Computed values

We ran DFT-r2SCAN on AsC₂La₂ (#65) and found that its density ρ is 5.47 g/cm³, its formation energy ΔE_cp relative to the most competing phases is 73 meV per atom, its E_coh per atom is 6.05 eV/atom and its density of states at the Fermi energy is 0.28 per eV per atom.
When Mo₃NaSe₃ (#176) is calculated with the study of doping limits (r2SCAN+rVV10, against HSE06's band edges), the p-type Fermi level limit above E_v is -1.68 eV and the depth of the n-type pinning level below the bottom of the conduction band is -0.18 eV.
We ran r2SCAN+rVV10 on potassium lanthanum sulfide (#166) and found that its shear modulus μ is 26 GPa and its Young's modulus is 64 GPa.
When TeSe3O (P1) is calculated with r2SCAN+D4, the area-normalized exfoliation energy is 27.3 meV Å⁻² and the non-dispersion part of the exfoliation energy is 17.3 meV Å⁻².
We ran DFT-r2SCAN on C₅Nb₂Sc₄ (#164) and found that its shear modulus μ is 97 GPa and its Young's modulus is 241 GPa.
We ran r2SCAN+rVV10 on B₃Cu₂LiS₆ (#122) and found that its ΔH_f is -0.6 eV/atom.
We ran DFT-r2SCAN on a (2 1 1) slab of B27-titanium monoboride and found that its electron work function is 3.8 eV.
We ran r2SCAN+rVV10 on B₂C₆Cs₃ (#166) and found that its density ρ is 2.27 g/cm³, its formation energy ΔE_cp relative to the most competing phases is 60 meV per atom, its E_coh per atom is 5.65 eV/atom and its density of states at the Fermi energy is 0.32 per eV per atom.
We ran DFT-r2SCAN on TmIr (Pm-3m) and found that its volume is 19 A^3/atom. Measurements on TmIr (Pm-3m) find a volume of 18.85 Å³/atom (diffraction).
When a (0 0 1) slab of AgAlInLiO₄ (#11) is calculated with DFT-r2SCAN, the surface energy is 0.7 J m-2.
We ran r2SCAN+rVV10 on AsBa₄LaS₁₆Sr₁₂ (#139) (no spin) and found that its volume is 29 A^3/atom.
When TbNiGa4 (Cmcm) is calculated with DFT-r2SCAN, the ΔH_f is -0.6 eV/atom.
When 3R beta-cuprous thiocyanate is calculated with DFT-r2SCAN, the shear modulus μ is 17 GPa and the Young's modulus is 45 GPa.
When CNZr₂ (#194) is calculated with DFT-r2SCAN, the volume is 13 A^3/atom.
When BiSi₃Th₄ (#166) is calculated with r2SCAN+rVV10, the B_0 is 89 GPa.
When As₅Mg₂Sn₂Tl (#20) is calculated with r2SCAN+rVV10, the magnetic moment per atom is 0.0 μ_B/atom.
We ran DFT-r2SCAN on NdGaN2 (I-42d) and found that its volume is 14 A^3/atom.
When CuNi₂SiZn₂ (#123) is calculated with DFT-PBEsol, the B_0 is 164 GPa.
When Cd₃O₆Sb₂ (#2) is calculated with DFT-r2SCAN, the density ρ is 6.34 g/cm³, the formation energy ΔE_cp relative to the most competing phases is 104 meV per atom and the E_coh per atom is 3.52 eV/atom.
We ran DFT-r2SCAN on a (30-31) slab of Fe₃ScSi₂ (#191) and found that its surface energy is 2.2 J m-2.
When Ga₂SiTe (#115) is calculated with r2SCAN+rVV10, the B_0 is 60 GPa.
We ran DFT-r2SCAN on a (10-12) slab of B82-AlZr₂ (#194) and found that its surface energy is 1.9 J m-2.
We ran DFT-r2SCAN on Er2OS2 (P21/c) and found that its B_0 is 103 GPa.
When a single copper impurity atom in CNbTa (#62) is calculated with DFT-PBEsol, the copper heat of solution is 2.75 eV, the copper solution energy E_sol at saturation is 2.75 eV, the V(cell with one Cu solute) − V(pristine cell) is -3.9 Å^3 and the heat of solution at saturation minus that from the element is 0.00 eV.
We ran DFT-r2SCAN on Al₂CuSc (#123) and found that its magnetic moment per atom is 0.0 μ_B/atom.
We ran DFT-r2SCAN on GaGd₃O (#221) and found that its volume is 22 A^3/atom.
When Li₃Mn₂N₂ (#51) is calculated with DFT-r2SCAN, the density ρ is 3.11 g/cm³, the formation energy ΔE_cp relative to the most competing phases is 59 meV per atom, the E_coh per atom is 3.47 eV/atom and the density of states at the Fermi energy is 0.15 per eV per atom.
When magnesium diarsenate (#14) is calculated with an optimally tuned hybrid (PBE-based), the tuned short-range exact-exchange mixing parameter is 32.9 % and the WF spread Ω for the orbital used to tune the hybrid is 0.85 Å².
When zinc tin diphosphide (#26) is calculated with DFT-r2SCAN, the ΔH_f is -0.3 eV/atom. Experiment gives ZnSnP2 (I-42d) a formation enthalpy of -86.6 kJ/mol.
We ran DFT-HSE06 on Li₂SiTe₄Zn (#82) and found that its ΔH_f is -0.7 eV/atom.
We ran a learned potential, on a structure that the potential relaxed and DFT didn't on O₂SrZr₂ (#166) and found that its mean atomic volume of the structure optimised with a machine-learned potential and not with DFT is 15.79 A^3/atom, its energy of formation ΔE_f from a machine-learned interatomic potential at the geometry optimized with that potential rather than DFT is -2.313 eV/atom and its machine-learned force field energy above the hull of competing phases (MLFF-optimised geometry, not optimised by DFT) is 149 meV per atom.
We ran DFT-HSE06 on Li2Ni31O32 (R-3m) (carriers: holes) (remark: without spin-orbit coupling) and found that its smallest principal hole effective mass (HSE06) is 1.20 mₑ, its HSE06-calculated hole mass m_h along the highest-mass direction is 1.69 mₑ, its assured HSE06 hole DOS effective mass is 1.24 mₑ, its HSE06 hole complexity factor is 0.8, its assured hole Fermi surface complexity factor (HSE06) is 0.8 and its minimum same-k energy spacing between the topmost valence band and the next near the valence band maximum in HSE06 is 0.03 eV.